Calculations on LiInSeS (space group I2<sub>1</sub>2<sub>1</sub>2<sub>1</sub>, #24) with DFT (r2SCAN) yield a density ρ of 3.946 g/cm^3, a mean nearest-neighbor separation of 2.484 angstrom, a lattice constant a of 5.784 angstrom, a cell parameter along the b axis of 5.907 angstrom, a lattice constant c of 11.47 angstrom and an average nearest-neighbor distance at the 4-coordinate In site of 2.537 angstrom. Calculations on atokite (Pd<sub>3</sub>Sn) (-0.75% biaxial strain in the (111) plane) with DFT (LDA) yield an average volume per atom of 15.1 A^3/atom. Measurements on unstrained Pd3Sn (Pm-3m) find a volume of 15.71 Å³/atom (diffraction). Calculations on GaAl3As4 (space group I-42m) with HSE06@PBE yield a computed minimum vertical band gap of 2.088 eV. Measurements on Ga0.25Al0.75As (alloy, F-43m) find a smallest direct gap of 2.42 eV (300 K, Schottky barrier photoresponse). Calculations on Cs<sub>2</sub>RbPF<sub>6</sub> (space group Fm-3m, #225) with SCAN yield a computed minimum vertical band gap of 4.280 eV. Calculations on MoCu3 (space group P4/mmm) with DFT (LDA) yield an average DOS within approximately ±0.2 eV of the Fermi level of 0.485 states/eV per atom and a Fermi velocity averaged over the Fermi surface of 5.507 10⁵ m/s. Calculations on RbAuS<sub>2</sub>O<sub>8</sub> (space group P-1, #2) with DD-RSH-CAM yield a computed E<sub>g</sub> of 5.65 eV. With hybrid DFT (HSE06), we obtain for La<sub>3</sub>Sc<sub>2</sub>P<sub>4</sub>As (space group Immm, #71) an average volume per atom of 24.6 A^3/atom. Calculations on ZrNiCuAl (space group F-43m) with WC yield a lowest zone-center optical phonon frequency (negative if imaginary) of 118.5 cm-1. With SevenNet-0 (machine-learned potential), we obtain for Y2In2SeS5 (space group P1) an average volume per atom of 25.0 A^3/atom. With optPBE-vdW, we obtain for the aluminum rhodium silicide AlRh<sub>2</sub>Si (space group P4/mmm, #123) a formation energy of -0.76 eV atom⁻¹. Calculations on W<sub>2</sub>S<sub>3</sub>O<sub>3</sub> (space group C2/m, #12) with DFT-PBEsol (remark: doubtful: the cell and its end members may not have kept one structure) yield a ΔE<sub>mix</sub> vs. P4/nmm WO<sub>3</sub> and P4/nmm WS<sub>3</sub> of 36.72 meV/atom. With DFT-PBEsol, we obtain for Y<sub>2</sub>BiSbTe<sub>6</sub> (space group Pm, #6) a lowest zone-center optical phonon frequency (negative if imaginary) of 34.84 cm-1. Calculations on the cadmium mercury sulfide Cd<sub>3</sub>HgS<sub>4</sub> (space group Amm2, #38) with DFT (r2SCAN) yield a density ρ of 5.412 g/cm^3, a mean nearest-neighbor separation of 2.547 angstrom, a lattice constant a of 4.169 angstrom, a cell parameter along the b axis of 8.330 angstrom, a lattice constant c of 11.77 angstrom and an average nearest-neighbor distance at the 4-coordinate Hg site of 2.566 angstrom. With r2SCAN+SOC, we obtain for the barium silver gold selenide BaAgAuSe<sub>2</sub> (space group Cmme, #67) an electron effective mass of 0.33 m_e. With PET-OMAD-S (machine-learned potential), we obtain for Rb2AuAgSe2 (space group C2/m) an average volume per atom of 35.3 A^3/atom. With DFT-PBEsol, we obtain for InSiP (space group R3m, #160) (remark: doubtful) an electron effective mass of 0.18 m_e. Calculations on TiAg<sub>2</sub> intermetallic (space group Cmcm, #63) with OFR2 (remark: not the ground state) yield an average DOS within approximately ±0.2 eV of the Fermi level of 0.462 states/eV per atom, a near-E<sub>F</sub> spin polarization of 18.47 % and a largest local magnetic moment (spin contribution) of 0.565 μ_B. With hybrid DFT (HSE06), we obtain for Ga2CO (space group R-3m) a computed minimum vertical band gap of 0.225 eV, a Voigt–Reuss–Hill shear modulus of 78.37 GPa, a Young's modulus (Voigt–Reuss–Hill average) of 206.0 GPa, a C11 of 315.8 GPa, a C12 of 164.6 GPa and a C13 of 81.65 GPa. With DFT (LDA), we obtain for In3GaPAs3 (space group Amm2) a computed E<sub>g</sub> of 0.00 eV. Calculations on Sc<sub>4</sub>Zr<sub>2</sub>In<sub>2</sub>ON (space group I4/mmm, #139) with DFT (r2SCAN) yield an average DOS within approximately ±0.2 eV of the Fermi level of 0.681 states/eV per atom. With HISS, we obtain for calcium titanate-type magnesium aluminate (+2.25% uniaxial strain along [100], other dimensions held) a computed E<sub>g</sub> of 8.19 eV. With DFT (r2SCAN), we obtain for KSnFI<sub>2</sub> (space group P2<sub>1</sub>/m, #11) (-3% biaxial strain in the (001) plane) a computed E<sub>g</sub> of 2.98 eV. Calculations on MgMn<sub>2</sub>Se<sub>2</sub>Te (space group Imm2, #44) (on the lattice of MgZn2Se2Te) with DFT-PBEsol yield an average DOS within approximately ±0.2 eV of the Fermi level of 0.170 states/eV per atom, a near-E<sub>F</sub> spin polarization of -61.34 % and a largest local magnetic moment (spin contribution) of 4.271 μ_B. Calculations on MoSi<sub>2</sub>C<sub>3</sub> (space group I-4m2, #119) with MS-B86bl yield an average volume per atom of 11.3 A^3/atom.